Calculations on orthorhombic NbCo2NiSi2 (space group Pmn21) with SevenNet-l3i5 (machine-learned potential) (remark: without LO-TO splitting) yield a highest optical phonon frequency at Γ of 433 cm-1.
With DFT-PBE, we obtain for rhombohedral ordered AlP0.5As0.5 (space group R3m) (under 2 GPa) (remark: without LO-TO splitting) a highest optical phonon frequency at Γ of 421 cm-1.
With MACE-MPA-0 (machine-learned potential), we obtain for A-type Sc2O3 (remark: without LO-TO splitting) a highest optical phonon frequency at Γ of 532 cm-1. When Sc2O3 (Ia-3) is measured, the highest zone-centre phonon is 669 cm⁻¹ (powder, Raman).
With PET-MAD-S 1.6 (machine-learned potential), we obtain for beta-Si3N4 (space group P63/m) (under 16 GPa) (remark: without LO-TO splitting) a highest optical phonon frequency at Γ of 1126 cm-1. In the lab, Si3N4 (P63/m) at ambient pressure shows a highest zone-centre phonon of 1047 cm⁻¹ (Raman).
With MACE-MPA-0 (machine-learned potential), we obtain for YAlSi2O7 (space group C2) (remark: without LO-TO splitting) a highest optical phonon frequency at Γ of 950 cm-1.
With DFT (LDA), we obtain for InN (remark: without LO-TO splitting) a highest optical phonon frequency at Γ of 582 cm-1. When InN (F-43m) is measured, the highest zone-centre phonon is 457 cm⁻¹ (film, Raman scattering).
Calculations on trigonal PbSiC2 (space group P3m1) ((10-10) biaxial strain, ε = -1.5%) with r2SCAN+rVV10 (remark: without LO-TO splitting) yield a highest optical phonon frequency at Γ of 843 cm-1.
With DFT-PBEsol, we obtain for hexagonal BaAlGe (space group P-6m2) ((0001) biaxial strain, ε = +0.75%) (remark: without LO-TO splitting) a highest optical phonon frequency at Γ of 334 cm-1.
With DFT-PBE, we obtain for cubic BaZrO3 (under 3 GPa) (remark: without LO-TO splitting) a highest optical phonon frequency at Γ of 499 cm-1. Experiment gives BaZrO3 (cubic perovskite, Pm-3m) at ambient pressure a highest zone-centre phonon of 516 cm⁻¹ (single crystal, infrared reflectivity with Kramers-Kronig analysis).
With PW91, we obtain for a sheet of Bi2Te3 (-1% biaxial strain in its plane) (remark: without LO-TO splitting) a highest optical phonon frequency at Γ of 150 cm-1.
With PET-OMAD-S (machine-learned potential), we obtain for ZnSiN2 (space group P3m1) (+3.6% biaxial strain in the (0001) plane) (remark: without LO-TO splitting) a highest optical phonon frequency at Γ of 929 cm-1.
With WC, we obtain for rhombohedral RbLaS2 (space group R-3m) ((0001) biaxial strain, ε = -2%) (remark: without LO-TO splitting) a highest optical phonon frequency at Γ of 250 cm-1.
Calculations on orthorhombic ordered Sn0.5Ge0.5O2 (space group Cmmm) (+1% equibiaxial strain in (001), other strain components zero) with DFT-PBEsol (remark: without LO-TO splitting) yield a highest optical phonon frequency at Γ of 748 cm-1.
With GFN1-xTB (tight binding), we obtain for trigonal Sn2Si (space group P3m1) (remark: without LO-TO splitting) a highest optical phonon frequency at Γ of 352 cm-1.
Calculations on Ga2STe2 (space group R3m) with DFT (LDA) (remark: without LO-TO splitting) yield a highest optical phonon frequency at Γ of 273 cm-1.
Calculations on B33 HfPt (space group Cmcm) with PET-OMAD-S (machine-learned potential) (remark: without LO-TO splitting) yield a highest optical phonon frequency at Γ of 155 cm-1.